We ran GGA-PBE on TiNiAl4 (Amm2) (remark: doubtful: it includes the strain energy of another functional's geometry) and found that its formation enthalpy is -0.4 eV per atom.
When Hg2AsI (R3m) is calculated with PET-OMAD-S (machine-learned potential), the Voigt–Reuss–Hill shear modulus is 6.59 GPa, the E_VRH is 18.31 GPa, the second-order elastic constant C11 is 56.84 GPa, the second-order elastic constant C12 is 34.80 GPa, the second-order elastic constant C13 is 10.84 GPa and the second-order elastic constant C33 is 36.18 GPa.
We ran GGA-PBE on neutral Vac_Sn in ordered Si0.5Ge0.25Sn0.25 (R3m) (52-atom host supercell, chemical potentials taken from the elemental phases) and found that its formation energy is 1.3 eV.
When Ba2ZrSnO6 (Fm-3m) is calculated with SevenNet-l3i5 (machine-learned potential), the V/N is 15 Å³/atom.
We ran GGA-PBEsol on neutral Vac_Zn in Mg2CdZnO4 (P3m1) (periodic cell with 32 atoms) and found that its average outward breathing displacement of the defect's nearest neighbours is 0.188 Å and its greatest distance moved by any host atom is 0.233 Å.
We ran r²SCAN+rVV10 on the (010) face of Fe2CoNi (Cm) (t_film = 6.3 Å) and found that its work function φ is 4.2 eV.
We ran GGA-PBE on half-Heusler TiNiSi and found that its electron band mass is 0.89 m₀.
We ran GGA-PBEsol on the (11-20) face of VNbC2 (P-6m2) (t_film = 8.8 Å) and found that its mean nearest-neighbour (NN) spacing is 2.034 Å, its film thickness measured between the outermost atomic centers is 7.413 Å and its minimum nearest-neighbour distance is 1.917 Å.
When the (11-20) face of VTiCN (R3m) (t_film = 8.8 Å) is calculated with DFT-LDA, the work function φ is 4.1 eV.
We ran GGA-PBEsol on RbKSn2O3 (R-3m) and found that its Debye temperature from elastic wave velocities is 250.1 K.
We ran SevenNet-0 (machine-learned potential) on ferroelectric lithium niobate and found that its V/N is 11 Å³/atom. When it is measured, the volume is 10.63 Å³/atom (293 K, diffraction).
We ran r²SCAN on an isolated sheet of Ge2C3 (R3m) (1-layer slab) and found that its theoretical E_g is 0.0 eV.
We ran HSE06@PBE on the (110) face of cubic aluminum nitride (F-43m) (t_film = 9.3 Å) and found that its E_vac − E_VBM is 6.6 eV. Measurements on AlN (P63mc) find an ionisation energy of 9.5 eV (air-exposed epitaxial film, unchanged after sputter and anneal, synchrotron ARUPS).
We ran GW (G₀W₀@PBEsol) on ordered Sc0.25Al0.75N (P-43m) and found that its theoretical E_g is 4.4 eV.
When an isolated sheet of Td-tantalum iridium telluride (1-layer slab) is calculated with PBE+D3(BJ), the formation enthalpy is -0.2 eV per atom.
When ordered Cd0.75Zn0.25Se (Pmm2) is calculated with GGA-PBE (remark: doubtful), the static dielectric constant is 13.
When the (010) face of aluminum selenide (Cc) (t_film = 10.0 Å) is calculated with PBE0@PBE, the E_vac − E_VBM is 6.9 eV.
We ran GGA-PBEsol on the (010) face of VW (Cmmm) (t_film = 6.6 Å) and found that its surface energy per unit area is 3.3 J/m².
When tungsten disulfide (P63/mmc) is calculated with rev-vdW-DF2, the theoretical direct gap E_g,dir is 1.810 eV. In experiments on it, the smallest direct gap is 1.98 eV (300 K, A exciton transition energy, exciton binding not added).
We ran r²SCAN+rVV10 on SnO2 (P3221) and found that its V/N is 15 Å³/atom. As measured, SnO2 (P42/mnm) has a volume of 11.92 Å³/atom (diffraction).
When the (010) face of CoNiSi2 (Pmc21) (t_film = 11.5 Å) is calculated with r²SCAN, the electronic density of states near the Fermi level (within about 0.2 eV) is 0.405 states/eV per atom.
We ran GGA-PBE on Zn4Si3GeN8 (P1) and found that its Voigt–Reuss–Hill shear modulus is 83.90 GPa, its E_VRH is 215.2 GPa, its max. Γ phonon freq. (computed cell) is 866.3 1/cm, its mixing energy relative to ZnGeN2 and ZnSiN2 in the P21/c structure is 3.641 meV atom⁻¹, its Poisson's ratio (Hill) is 0.283 and its isotropic aggregate V_P is 7.581 km s⁻¹.
We ran PBE0 on the (100) face of MgCdHg3S5 (Imm2) (t_film = 8.3 Å) and found that its conduction band minimum below the vacuum level is 4.0 eV.
We ran GGA-PBEsol on Hg_Ga (site 1 of 2) in GaAl2N3 (Cm) (1/6 substitution) (remark: doubtful: the moment doesn't fit the electron count, so bands are partly filled on this k-mesh) and found that its cell spin magnetic moment is 0.828 μB and its largest atomic spin magnetic moment is 0.124 μB.